compound & space group & case & method & calculated minimum direct band gap [eV] & lab value \\
\hline
Nb2O5 & Pmmn & - & DFT-PBEsol & 2.836 & Nb2O5 (orthorhombic, Pbam): band gap = 3.5 eV \\
MgBeTe$_{4}$ & P2$_{1}$/c & - & HSE06@PBE & 1.113 & - \\
BaSrTi2O6 & Fm-3m & +1.5% uniaxial strain along [111] & mBJ & 2.727 & BaSrTi2O6 (alloy, Pm-3m): smallest direct gap = 3.96 eV (film, optical transmittance) \\
ilmenite-type MgGeO3 & R-3 & - & AM05 & 3.825 & MgGeO3 (Pbca): optical gap = 5.68 eV (polycrystal, 295 K, diffuse reflectance) \\
Sc$_{2}$GaAlN$_{4}$ & P3m1 & under biaxial strain of -1% in the (0001) plane & DFT-PBEsol & 2.912 & - \\
Li$_{2}$TaNbO$_{6}$ & R3 & under biaxial strain of +0.75% in the (0001) plane & HSE06@PBE & 5.454 & - \\
rutile GeO2 & P42/mnm & -0.5% biaxial strain in the (001) plane & HSE06@PBE & 3.476 & unstrained GeO2 (rutile, P42/mnm): band gap = 4.6 eV \\
ZnTe & F-43m & - & GW (G0W0@PBE) & 2.282 & band gap = 2.26 eV (bulk) \\
Ge$_{3}$Si$_{3}$N$_{8}$ & Imm2 & - & DFT-PBEsol & 1.994 & - \\
wurtzite BAs & - & - & GW (G0W0@PBE) & 2.835 & BAs (F-43m): smallest direct gap = 4.12 eV (298 K, ellipsometry) \\
thortveitite-type In$_{2}$Si$_{2}$O$_{7}$ & - & under biaxial strain of +1% in the (001) plane & HSE06@PBE & 4.612 & - \\
HfTiO$_{4}$ & R-3m & at the lattice parameters of HfZrO$_{4}$ & DFT-PBEsol & 1.629 & - \\
In2GaAlSbAs3 & Pmm2 & -2% uniaxial strain along [010] & DFT-HSE06 & 0.895 & - \\
ScGa$_{2}$BN$_{4}$ & Pm & - & DFT-PBE & 2.251 & - \\
CdZnSe$_{2}$ & P3m1 & 2 GPa & PBE0@PBE & 2.436 & CdZnSe2 (alloy, F-43m) at ambient pressure: band gap = 2.1 eV (experimental value quoted from Adachi's 2009 compilation) \\
MgSn$_{3}$O$_{4}$ & Cm & - & HSE06@PBE & 2.122 & - \\
InAl$_{3}$P$_{4}$ & Pm & 0.5 GPa & DFT-r2SCAN & 2.079 & - \\
CSi$_{3}$ & R3 & - & HSE06@PBE & 1.454 & - \\
Ba$_{2}$HfPbO$_{6}$ & P4/mmm & 8 GPa & LAK & 2.065 & - \\
2H delafossite AgAlO$_{2}$ & - & under biaxial strain of +1.5% in the (0001) plane & DFT-PBE & 2.736 & - \\
Ce$_{2}$SnSiO$_{8}$ & I-4m2 & - & DFT-PBE & 1.398 & - \\
CdZn$_{2}$Te$_{3}$ & C222$_{1}$ & under biaxial strain of +0.75% in the (100) plane & HSE06@PBE & 1.703 & - \\
PtTe$_{2}$ & - & 2D sheet & HSEsol & 1.411 & - \\
Ga2AlAs3 & Imm2 & +3% uniaxial strain along [010], other dimensions held & DFT-r2SCAN & 1.071 & - \\